First-principles data

O₄PtRh₂ (#13) by r²SCAN => crystallographic density Dx 8.39 g/cm^3, energy above the convex hull of competing phases 208 meV per atom, E_coh 4.60 eV atom⁻¹, DOS at the Fermi level 0.46 per eV per atom
CuNbS₂ (#164) by r²SCAN => volume per atom 16.9 Å³/atom
Al₈Fe₄Np (#139) by r²SCAN => calculated band gap 0.00 eV [experimental value: band gap = 0 eV (a metal, no gap)]
AsB₂BiO₆ (#4) by HSE06 => calculated minimum direct band gap 5.54 eV, calculated Eg^SOC 4.97 eV, crystallographic density Dx 2.79 g/cm^3, energy above the convex hull of competing phases 43 meV per atom
Fe₄O₉Rb₂ (#166) by r²SCAN => crystallographic density Dx 3.67 g/cm^3, E_coh 4.46 eV atom⁻¹, DOS at the Fermi level 0.36 per eV per atom
CoO₂ (#58) by r2SCAN+U+rVV10 => volume per atom 8.3 Å³/atom [experimental value: CoO2 (Cm): volume = 10.12 Å³/atom (diffraction)]
CaYFeTe4 (Pmm2) by r²SCAN => calculated band gap 0.00 eV
Cs₂HgPo₄Sn (#5) by r2SCAN+rVV10 => crystallographic density Dx 6.77 g/cm^3, energy above the convex hull of competing phases 24 meV per atom, E_coh 2.50 eV atom⁻¹
GeN₂Na₂ (#122) by HSEsol => net magnetic moment μ 0.00 Bohr magnetons per atom
Cr₃La₅O₁₈Tc₃ (#1) by r²SCAN => volume per atom 12.4 Å³/atom
Br₆CdRu (#5) by r2SCAN+rVV10 => energy above the convex hull of competing phases 8 meV per atom
La₄O₇Pd (#12) by r²SCAN => compression modulus 126 GPa
HOYb (#216) by r2SCAN+rVV10 => net magnetic moment μ 0.00 Bohr magnetons per atom
Cs2NaBiO3 (R3m) by HSEsol => calculated minimum direct band gap 3.69 eV, crystallographic density Dx 4.64 g/cm^3, energy above the convex hull of competing phases 83 meV per atom
AgRb₂S₄Ta (#70) by HSE06 => formation enthalpy -1.14 eV atom⁻¹
NbI2Cl (C2/m) by r2SCAN+rVV10 => calculated band gap 0.38 eV